Formula  Symmetry  System  Method  Remark  Result  observed
BeCP2  I-42d  temperature: 300  HSE06 hybrid DFT  -  maximum directional lattice thermal conductivity κ_lat at T = 300 K (BTE with HSE06 force constants) 187.09 W/(m K); κL,avg (300 K, isotopically pure, BTE, HSE06) 180.47 W/(m K); HSE06-BTE ratio of four-phonon to total scattering for heat-conducting modes at T = 300 K 3.0 %; Λ at κ_cum/κL = 0.5 (HSE06 phonon BTE, 300 K) 404.4 nm; BTE-calculated a-axis lattice thermal conductivity κL at T = 300 K at the HSE06 level 176.76 W/(m K); b-axis lattice thermal conductivity at 300 K (HSE06, phonon BTE) 176.76 W/(m K)  -
GdCuO2  Pnma, orthorhombic  -  Boltzmann equation in the hybrid HSE06  without scattering by spins  anisotropy factor κ_lat(max)/κ_lat(min) at T = 300 K from the BTE with the HSE06 hybrid functional 1.93; κL along the lowest-κL direction (HSE06, 300 K) 5.30 W/(m K); mean phonon thermal conductivity at 300 K from Boltzmann transport with the HSE06 hybrid functional 7.39 W/(m K)  -
InAl2Sb3  Imm2  carriers: electrons  full matrix elements in PBEsol, on HSE06's bands  -  electron mobility calculated with full electron–phonon matrix elements 710 cm2/V·s  -
ScTiW2C4  P-3m1, trigonal  -  r2SCAN meta-GGA  -  magnetization M 0.00 μ_B/atom  -
Ba2GeP4  I-42d, tetragonal  temperature: 600, bands: hse06, carriers: electrons, doping: 19  phonons at Γ and the response to a field (r2SCAN)  -  zero-frequency dielectric constant ε(0) given to AMSET 17.2; effective polar phonon frequency in energy units 20 meV  -
YMoO3  Pnma, orthorhombic  double counting: following, bands: r2scan, kelvin: 600, wavelength: 633  r2SCAN+DMFT at 600 K with no U on the anions  -  R(633 nm) from DMFT 19 %; absorption coefficient at a wavelength of 633 nm from dynamical mean-field theory 9.3 per μm; E(α = 5 μm⁻¹) in DMFT (insulator) 1.1 eV; DMFT solar absorptance of a 200 nm film 71 %  -
Zn2GaGeI3  Pmm2, orthorhombic  -  r2SCAN meta-GGA  -  magnetization M 0.00 μ_B/atom  -
Zn5Se4S  I-4m2, tetragonal  temperature: 300  Boltzmann equation in PET-MAD, on a structure that the potential relaxed and DFT didn't  -  direction-averaged lattice thermal conductivity at 300 K from the phonon BTE with a machine-learning interatomic potential 15.45 W/(m K); largest principal value of the lattice thermal conductivity tensor at 300 K (machine learning interatomic potential, phonon BTE) 16.70 W/(m K); smallest principal value of the MLIP-based BTE lattice thermal conductivity tensor at 300 K 12.96 W/(m K); ratio of largest to smallest principal lattice thermal conductivity at 300 K from the phonon Boltzmann equation with a machine-learnt potential 1.29; directionally averaged lattice thermal conductivity κL of the isotopically pure crystal at 300 K from the phonon BTE with an ML potential 16.21 W/(m K); mode-averaged relative phonon linewidth ⟨Γ/ω⟩ (MLFF + BTE, 300 K) 1.12 %  -
Be3Ti4N6  R3m  -  r2SCAN meta-GGA  -  mass per unit volume 4.55 g cm⁻³; signed distance to the hull of all other phases (positive above) 57 meV/atom; cohesive energy Ec 6.14 eV/atom; DOS(EF) 0.24 per eV per atom  -
WSCl2  Cmcm, orthorhombic  -  r2SCAN+U+rVV10  -  E_f -0.64 eV/atom  -
Ba2Ca2Zn3As3F5  P4/nmm, tetragonal  -  HSE06 with independent particles  -  electronic dielectric constant ε∞ (HSE06, IPA) 6.94; absorption coefficient α at λ = 193 nm from the HSE06 band structure 130.10 per μm  -
MgHfO2F2  Cmmm, orthorhombic  -  r2SCAN meta-GGA  -  K0 146 GPa  -
Sc4Hf3Ge2N10  P-3m1, trigonal  (0001) surface  r2SCAN meta-GGA  -  workfunction 4.79 eV  -
MgAs2Te2Se2  R-3m, rhombohedral  temperature: 300, bands: hse06, carriers: electrons, doping: 19  perturbation theory (r2SCAN)  -  ε_inf specified in the AMSET settings 16.8  -
cubic perovskite BaZrO3  -  -  DFT (PBEsol)  -  mean atomic volume 14.6 Å³/atom  volume = 14.73 Å³/atom (diffraction)
TlAgBi2SnSe2S3  P3m1, trigonal  -  r2SCAN+rVV10  -  mass per unit volume 6.93 g cm⁻³; signed distance to the hull of all other phases (positive above) 47 meV/atom; cohesive energy Ec 3.27 eV/atom  -
Bi2Te3  P-3m1, trigonal  -  vdW-DF-cx  -  mean atomic volume 34.8 Å³/atom  Bi2Te3 (R-3m): volume = 33.87 Å³/atom (diffraction)
SrInSn4  Cmmm  -  DFT (PBEsol)  -  magnetization M 0.00 μ_B/atom  -
Zn2SbAs  Pca21  -  HSE06 hybrid DFT  -  theoretical E_gap 0.50 eV  -
ZrTi3O8  P-4m2  no spin  r2SCAN meta-GGA  -  E_f -3.40 eV/atom  -
ZrTi4C5  R-3m, rhombohedral  -  r2SCAN meta-GGA  -  E_f -0.94 eV/atom  -
Zn3Al5SiSb3Te4  Pm, monoclinic  wavelength: 258  HSE06 with independent particles, at long wavelengths  -  long-wavelength refractive index (HSE06-IPA) 2.90; static birefringence Δn (HSE06, IPA) 0.015  -
YCuSi  P63/mmc, hexagonal  -  r2SCAN meta-GGA  -  E_f -0.74 eV/atom  -
BeGa2O4  R-3, rhombohedral  -  r2SCAN meta-GGA  -  G 58 GPa; Young's modulus (Y) 155 GPa  -